DFT results

Task: estimate the r2SCAN result for Ba₇Ga₁₀ (space group R3̄m, no. 166).
Answer: mean atomic volume 29.1 A^3/atom

Task: estimate the r2SCAN result for Ba₂Ag (space group C2/m, no. 12).
Answer: mean atomic volume 46.3 A^3/atom

Q: What does r2SCAN give for ScFeRh₄Al₂ (space group P4/mmm, no. 123)?
A: The mean atomic volume is 14.0 A^3/atom.

Q: What does r2SCAN give for Sc₂Rh₃Al (space group Cmmm, no. 65)?
A: The mean atomic volume is 15.4 A^3/atom.

Task: estimate the r2SCAN result for Ti₄PdCu (space group P4/mmm, no. 123).
Answer: mean atomic volume 15.6 A^3/atom

Task: estimate the r2SCAN result for Fr₃Sr₂F₇ (space group I4/mmm, no. 139).
Answer: mean atomic volume 23.6 A^3/atom

Q: What does r2SCAN give for Hf₂NiIr₃Si₄ (space group P4̄m2, no. 115)?
A: The mean atomic volume is 15.1 A^3/atom.

Q: What does r2SCAN+rVV10 give for C2H5Cl3O (space group Pca21)?
A: The mean atomic volume is 13.6 A^3/atom.
Experimentally, it has a volume of 14.84 Å³/atom (185 K, diffraction).

Q: What does r2SCAN give for YMg₂Sn₂ (space group Cmcm, no. 63)?
A: The mean atomic volume is 24.5 A^3/atom.

Q: What does r2SCAN give for Mg16Al13 (space group R3m)?
A: The mean atomic volume is 19.6 A^3/atom.

Task: estimate the r2SCAN+rVV10 result for C16H15N3OS (space group P-1).
Answer: mean atomic volume 9.7 A^3/atom

Q: What does r2SCAN+rVV10 give for K2USnSe4 (space group P2/m)?
A: The mean atomic volume is 29.9 A^3/atom.